## Zn2HfSiO6 (R3)
DFT-r2SCAN results
remark: doubtful: two programs disagree under PBEsol
static permittivity: 26

## Li5 Se1 (P-62m)
DFT-r2SCAN results
resistivity times mean free path, ρλ (along c): 26.63 10⁻¹⁶ Ω m²

## La1 Si1 Zr1 (P4/nmm)
PET-OMAD-S (machine-learned potential) results
shear modulus (Hill average): 37.69 GPa
Young's modulus (Hill average): 95.55 GPa
elastic constant C11: 172.9 GPa
elastic constant C12: -24.44 GPa
elastic constant C13: 49.43 GPa
elastic constant C33: 125.1 GPa

## Hf1 Ni2 Si2 (I4/mmm), uniaxial [001] strain of +2%
revTPSS results
volume: 13 Å³ per atom

## C2 Ga1 Sb1 Sc4 (P-6m2), with the lattice vectors of Sc4SnC2Sb
DFT-r2SCAN results
mean distance to the nearest neighbour: 2.500 Å
mean distance from the Ga site to its 12 nearest neighbours: 3.225 Å

## N2 O3 Y4 (C2/m)
DFT-PBEsol results
mean electron mass: 0.92 electron masses

## FrCsAt2 (P4/mmm), -1.6% biaxial strain in the (001) plane
r2SCAN+rVV10+SOC results
volume: 50 Å³ per atom

## CdO (R3m)
BEEF-vdW results
volume: 17 Å³ per atom
lab value: CdO (Fm-3m): volume 12.94 Å³/atom (diffraction)

## Hf3 Pd1 (P4/mmm)
DFT (LDA) results
density of states within about 0.2 eV of the Fermi level: 0.777 states/eV per atom
mean Fermi velocity: 3.603 10⁵ m/s

## As1 Ba1 Mn1 (P4/nmm)
BEEF-vdW results
energy of formation: -0.5 eV per atom

## Na2 Rh1 (Fm-3m)
DFT-PBEsol results
remark: doubtful; without LO-TO splitting
top optical phonon: 166 cm⁻¹

## Cu2 S1 Te2 Ti1 (C2/m)
PET-OMat-S (machine-learned potential) results
energy of formation: -0.5 eV per atom

## Ga1 In2 P2 Sb1 (P3m1)
DFT-PBEsol results
elastic Debye temperature: 257.7 K

## Au1 Ta4 (I4/m)
DFT-PBEsol results
density of states within about 0.2 eV of the Fermi level: 0.854 states/eV per atom
shear modulus (Hill average): 66.10 GPa
Young's modulus (Hill average): 179.4 GPa
elastic constant C11: 295.0 GPa
elastic constant C12: 140.8 GPa
elastic constant C13: 187.7 GPa

## Cd3 Cu1 (Pmm2), with the lattice vectors of Ag3Cu
DFT-r2SCAN results
resistivity at 300 K: 4 μΩ cm

## Al1 P1 (P4_2/mnm)
DFT (LDA) results
lowest optical phonon at the zone centre (negative if imaginary): 41.50 cm⁻¹

## As2 Ca1 La1 Pd2 (P-3m1), uniaxial [11-20] strain of +2.4%
DFT-r2SCAN results
remark: without LO-TO splitting
top optical phonon: 217 cm⁻¹

## Cl6 Na1 Rb2 Tl1 (R-3)
r2SCAN+SOC results
volume: 29 Å³ per atom

## Al1 Cu1 In4 Se8 (P-42m)
HISS+SOC results
remark: without LO-TO splitting
top optical phonon: 376 cm⁻¹

## Sn1 Te1 (P4_2/mmc), with the lattice vectors of PtTe
DFT-HSE06 results
mean Fermi velocity: 6.735 10⁵ m/s

## LiAgO2 (C2/c)
r2SCAN+D4 results
energy of formation: -0.8 eV per atom

## RhClI2 (C2/m)
r2SCAN+D3(BJ) results
mean electron mass: 1.08 electron masses

## Cd1 Mg1 S1 Se1 (P6_3mc)
HISS results
computed smallest direct gap: 2.776 eV
hole mass (harmonic mean over directions): 0.500 m_e

## 3R-WSe2 (R3m)
PET-OMat-S+D3(BJ) (machine-learned potential) results
volume: 20 Å³ per atom
lab value: WSe2 (P63/mmc): volume 20.15 Å³/atom (diffraction)

## Ag2 Ba1 Hf1 S2 Se2 (C2)
DFT-PBEsol results
computed band gap: 0.8 eV

## Pt1 S1 Se1 (C2/m), ε_biax = +1.2% in the (100) plane
rev-vdW-DF2 results
remark: without LO-TO splitting
top optical phonon: 323 cm⁻¹

## Ca1 Ga2 O4 (Cmcm)
DFT-PBEsol results
lowest optical phonon at the zone centre (negative if imaginary): 22.56 cm⁻¹
mean electronic relative permittivity: 4.480
long-wavelength refractive index (mean over directions): 2.117
lab value: Ca1 Ga2 O4 (phase not stated): refractive index 1.751 (at 589 nm, least principal value)

## ordered PtAl0.75Ga0.25 (Im-3m)
DFT-PBEsol results
volume: 14 Å³ per atom

## Co6 Cr1 Mo2 Zn3 (Cmmm), with the lattice vectors of CrMo2Ir6Zn3
vdW-DF results
density of states within about 0.4 eV of the Fermi level: 1.171 states/eV per atom

## In1 Sn1 Sr1 (P6_3mc)
DFT-r2SCAN results
density: 5.832 g/cm³
mean distance to the nearest neighbour: 3.200 Å
lattice constant a: 5.258 Å
lattice constant c: 7.638 Å
mean distance from the In site to its 10 nearest neighbours: 3.412 Å

## B2 In1 N4 Sc1 (I-42m), with the lattice vectors of InGaB2N4
DFT-r2SCAN results
lowest optical phonon at the zone centre (negative if imaginary): 230.7 cm⁻¹
mean electronic relative permittivity: 6.713
long-wavelength refractive index (mean over directions): 2.591
birefringence (extraordinary less ordinary index): 0.254

## Ni1 Rh1 Sc2 (P4/mmm)
vdW-DF-cx results
energy of formation: -0.8 eV per atom